With LDA, we obtain for TiRu2Ni (P4/mmm) an atomic volume of 12.6 Å³/atom.
Calculations on Mg₄ZrAg₅ (No. 123) (-1% (110) biaxial strain) with SevenNet-0 (machine-learned potential) yield an atomic volume of 18.8 Å³/atom.
With r²SCAN, we obtain for HgCdSeTe (No. 156) an atomic volume of 32.4 Å³/atom.
Measurements on Mn3Si (Fm-3m) at ambient pressure find a volume of 11.71 Å³/atom (diffraction). Calculations on Mn3Si (Pm-3n) (at 4 GPa) with HISS (remark: doubtful) yield an atomic volume of 15.1 Å³/atom.
Calculations on Rh₆CoNiAl₈ (No. 139) (-1.5% (001) biaxial strain) with PET-MAD-S 1.6 (machine-learned potential) yield an atomic volume of 12.7 Å³/atom.
Calculations on CsRbO₈BrCl (No. 160) with vdW-DF yield an atomic volume of 19.7 Å³/atom.
Calculations on MnGe₃S₂Te₂ (No. 166) with r²SCAN yield an atomic volume of 22.5 Å³/atom.
Calculations on Ni₄Cu₃ (No. 139) with MACE-MPA-0 (machine-learned potential) yield an atomic volume of 11.4 Å³/atom.
In experiments on C4H7BrINS2 (Cc), the volume is 14.56 Å³/atom (293 K, diffraction). With HSE06, we obtain for C4H7BrINS2 (Cc) an atomic volume of 16.7 Å³/atom.
Calculations on Ti₃ZrO (No. 221) with LDA yield an atomic volume of 14.3 Å³/atom.
Calculations on Mg5OSe4 (Immm) with HSE06 yield an atomic volume of 18.0 Å³/atom.
With PBEsol, we obtain for Sc₃In₂N₅ (No. 71) (+1.5% (100) biaxial strain) an atomic volume of 12.0 Å³/atom.
Calculations on NbPd₅Si (No. 123) with PET-OMat-S (machine-learned potential) yield an atomic volume of 15.6 Å³/atom.
With LDA, we obtain for Pt₂Ru₂GeSi₃ (No. 6) an atomic volume of 14.2 Å³/atom.
With PBEsol, we obtain for NiGa₄ (No. 152) an atomic volume of 15.8 Å³/atom.
Calculations on NbMoSn2S8 (C2/m) with r²SCAN yield an atomic volume of 22.8 Å³/atom.
Experimentally, unstrained Ca3GeO (Pm-3m) has a volume of 21.14 Å³/atom (diffraction). With r²SCAN+D3(BJ)-ATM, we obtain for Ca₃GeO (No. 74) (+2% [100] uniaxial strain) an atomic volume of 20.8 Å³/atom.
With PBEsol, we obtain for ZnNi₃O₄ (No. 223) an atomic volume of 9.2 Å³/atom.
With MACE-MPA-0 (machine-learned potential), we obtain for Ir₅Ni (No. 38) (at 8 GPa) an atomic volume of 13.7 Å³/atom.
As measured, WC (P-6m2) has a volume of 10.32 Å³/atom (diffraction). Calculations on hexagonal WC with LDA yield an atomic volume of 10.1 Å³/atom.
With PBEsol, we obtain for SnGe2SeTe2 (P-3m1) (+2% biaxial strain in the (11-20) plane) an atomic volume of 26.6 Å³/atom.
Calculations on Zr₁₀CrW (No. 2) (-0.8% (001) biaxial strain) with PBEsol yield an atomic volume of 20.4 Å³/atom.
With r²SCAN+D3(BJ), we obtain for C4H6O2Se2 (P-1) an atomic volume of 11.4 Å³/atom.
Calculations on Cs2Hg2Br2I3Cl (Pm) (+1.6% uniaxial strain along [001]) with r²SCAN yield an atomic volume of 46.0 Å³/atom.